{"formula": "TaCrAlC (11-20) surface", "sg": "P-6m2", "case": "slab thickness = 7.4 Å", "xc": "r2SCAN", "remark": "doubtful", "largest spin moment on one atom [μB]": 2.736}
{"formula": "Ba₃Mn₂WO₉", "sg": "P-3m1", "xc": "HSE06", "largest spin moment on one atom [μB]": 3.729}
{"formula": "CoPt₃ (100) surface", "sg": "I4/mmm", "case": "slab thickness = 3.8 Å", "xc": "r2SCAN", "largest spin moment on one atom [μB]": 2.433}
{"formula": "cesium hexafluoroosmate(V)", "sg": "R-3m", "xc": "PBEsol", "largest spin moment on one atom [μB]": 2.074}
{"formula": "SnSi₉", "sg": "I-4", "case": "neutral silicon self-interstitial (Siᵢ), calculated in a cell of 30 atoms", "xc": "TPSS", "largest spin moment on one atom [μB]": 0.000}
{"formula": "Rb₃NiO₂", "case": "film, in (100) orientation,, approx. thickness 9 Å, K instead of the outermost Rb", "xc": "HISS", "largest spin moment on one atom [μB]": 0.935}
{"formula": "Sr₂CuP₂O₈ (001) surface", "sg": "C2/m", "case": "slab thickness = 6.3 Å", "xc": "r²SCAN+D3(BJ)-ATM", "remark": "not the ground state", "largest spin moment on one atom [μB]": 0.693}
{"formula": "wurtzite GaP", "sg": "P63mc", "case": "Te substituting for Ga, 1 in 18", "xc": "HLE16", "largest spin moment on one atom [μB]": 0.283}
{"formula": "LiMnCl₃", "sg": "R-3", "xc": "HSE06", "largest spin moment on one atom [μB]": 4.575}
{"formula": "BaCoO3", "sg": "Cmcm", "xc": "HSEsol", "largest spin moment on one atom [μB]": 2.124, "observed": "BaCoO3 (hexagonal, chains of face-sharing CoO6 octahedra, P63/mmc): ordered moment = 0.53 μB (for Co, neutron powder diffraction)"}
{"formula": "BeH₂O₂", "sg": "P2₁2₁2₁", "case": "phosphorus-for-oxygen substitution (PO) (site 2 of 2), 1-in-16 replacement", "xc": "PBEsol+D3(BJ)", "remark": "doubtful: the result may have an error that comes from the set-up or the analysis", "largest spin moment on one atom [μB]": 0.301}
{"formula": "UO₂Cl", "case": "2D sheet", "xc": "optB86b-vdW+U+SOC", "largest spin moment on one atom [μB]": 0.829, "largest orbital moment on one atom, in size [μB]": 1.713}